Calculated properties

Compound  Symmetry  System  expt.  Theory  Remark  Result
Cs2SnI6 (cesium hexaiodostannate)  Fm-3m  -  volume = 43.67 Å³/atom (293 K, diffraction)  PET-OMat-S (machine-learned potential)  -  cell volume per atom 48.7 Å³ per atom
GeCO4  Cc  -  -  rev-vdW-DF2  doubtful  direction-averaged hole mass m_h (harmonic mean) 4.726 m₀
GeSi5C6  P3m1  P replacing C (site 6 of 6), substituted fraction x = 1/24  -  DFT-PBE  -  computed maximum gap around the Fermi energy 1.133 eV; computed ε(lowest unoccupied) − ε(highest occupied) 0.000 eV
ordered Sb2Se0.5S2.5  Cm  nanosheet, 1-layer-thick film  -  PBE+D3(BJ)  doubtful  EA 4.86 eV
HfNbTe4  P-6m2  As replacing Te (next to 3 Nb), dopant: As, 25%  -  rev-vdW-DF2  -  DOS within ~0.4 eV of E_F 0.620 states/eV per atom
B4 magnesia (11-20) surface  -  8.3 Å thick film  MgO (Fm-3m): electron affinity = 1 eV  r2SCAN+D4  -  EA 2.08 eV
ordered KCl0.6Br0.4 (1 0 0) surface  C2/m  13.3 Å thick film  -  DFT-r2SCAN  -  computed energy gap 4.46 eV
Al3TiNiCoRh2  Amm2  -  -  DFT-PBEsol  -  formation energy -0.79 eV atom⁻¹
NiAs-type chromium monotelluride (10-10) surface  P63/mmc  10.5 Å thick film  -  DFT (LDA)  -  net magnetic moment μ 1.88 μB per atom
ordered YGaAl0.5In0.5N3  P1  -  -  HSE06@PBE  -  computed energy gap 3.22 eV
In2PAs  Pmn21  (100) surface, 4.3 Å film  -  DFT-PBEsol  -  computed E_g^dir 1.736 eV
BaMgSi  P4/nmm  (100) surface, 4.6 Å film  -  DFT-PBEsol  -  EA 1.64 eV